Calculated properties

| compound | symmetry | system | method | remark | result | measured |
|---|---|---|---|---|---|---|
| Mn2CoAl | F-43m | -1.5% biaxial strain in the (110) plane | DFT-r2SCAN | - | strain normal to the (110) plane 1.000 % | - |
| Y2C3N6 | C2/m | -4.5% biaxial strain in the (001) plane, other dimensions held | DFT-HSE06 | - | lowest optical phonon at the zone centre (negative if imaginary) 118.5 cm⁻¹ | - |
| Ge$_{11}$Sn$_3$ | R3m, No. 160 | - | PET-OMAD-S (machine-learned potential) | - | bulk modulus 56 GPa | - |
| Cd$_2$SSe | I4$_1$/amd, No. 141 | -0.75% biaxial strain in the (001) plane | CHGNet 0.3.0 (machine-learned potential) | - | volume 22 Å³ per atom | - |
| Cd2HgSnS4 | Pmm2 | - | PET-OMat-S (machine-learned potential) | without LO-TO splitting | top optical phonon 258 cm⁻¹ | - |
| BaS$_3$Sn | R-3c, No. 167 | - | MACE-MPA-0 (machine-learned potential) | - | energy of formation -1.0 eV per atom | - |
| Ga$_2$InNSb$_2$ | Imm2, No. 44 | - | DFT-r2SCAN | - | lowest optical phonon at the zone centre (negative if imaginary) 58.94 cm⁻¹ | - |
| GaInSeTe | P3m1, No. 156 | - | MACE-MPA-0+D3(BJ) (machine-learned potential) | - | energy of formation -0.4 eV per atom | - |
| Al$_3$CoTa$_2$ | R-3m, No. 166 | at 2.5 GPa | DFT-r2SCAN | - | volume 14 Å³ per atom | - |
| Cu$_2$NiPt | P4/mmm, No. 123 | - | vdW-DF2 | - | energy of formation -0.1 eV per atom | - |
| V2Pd8NiRu | C2/m | +2.4% uniaxial strain along [010], other dimensions held | WC | - | density of states within about 0.4 eV of the Fermi level 1.163 states/eV per atom | - |
| SnPbGe2 | P3m1 | - | rev-vdW-DF2 | - | density of states within about 0.4 eV of the Fermi level 0.151 states/eV per atom; shear modulus (Hill average) 21.33 GPa; Young's modulus (Hill average) 53.92 GPa; elastic constant C11 70.21 GPa; elastic constant C12 24.53 GPa; elastic constant C13 19.48 GPa | - |
| Ca$_3$GaN | Pm-3m, No. 221 | - | SevenNet-l3i5 (machine-learned potential) | - | volume 23 Å³ per atom | - |
| AlInLa | P6$_3$/mmc, No. 194 | - | DFT-PBEsol | - | density 6.180 g/cm³; mean distance to the nearest neighbour 2.961 Å; lattice constant a 4.789 Å; lattice constant c 7.594 Å; mean distance from the In site to its 3 nearest neighbours 2.765 Å | - |
| AsGeHgP | I2$_1$2$_1$2$_1$, No. 24 | - | DFT-HSE06 | - | calculated band gap 0.2 eV | - |
| WZ InP | - | -1.6% biaxial strain in the (11-20) plane | DFT-r2SCAN | - | calculated band gap 1.2 eV | InP (P63mc): band gap 1.42 eV (nanostructure, 300 K, photoluminescence) |
| AgSn$_2$ | Fm-3m, No. 225 | +1.6% biaxial strain in the (111) plane | PET-OMAD-S (machine-learned potential) | without LO-TO splitting | top optical phonon 128 cm⁻¹ | - |
| Al$_2$STe$_2$ | Imm2, No. 44 | on the lattice of Ga2STe2 | DD-r2SCANH | - | calculated smallest direct gap 3.752 eV | - |
| Ca$_2$CdO$_6$S | R-3, No. 148 | - | DFT-r2SCAN | - | mean electron mass 0.48 electron masses | - |
| Ca2Ga3 | Immm | - | DFT-r2SCAN | - | volume 23 Å³ per atom | - |
| PtRhRuV | Pmmm, No. 47 | - | DFT (LDA) | - | energy of formation -0.4 eV per atom | - |
| LaNRu$_2$Si$_2$ | I4/mmm, No. 139 | +1.5% uniaxial strain along [110] | PBEsol+DMFT | - | largest lasting moment of a d shell in the paramagnet 0.000 μB; largest instantaneous moment of a d shell 1.418 μB; mass enhancement of the quasiparticles 1.092 | - |
| Au$_3$Cr | Pm-3m, No. 221 | on the lattice of CrIr3 | DFT-r2SCAN | without LO-TO splitting | top optical phonon 287 cm⁻¹ | - |
| BaCuP | P6$_3$/mmc, No. 194 | - | DFT-r2SCAN | - | calculated band gap 0.0 eV | - |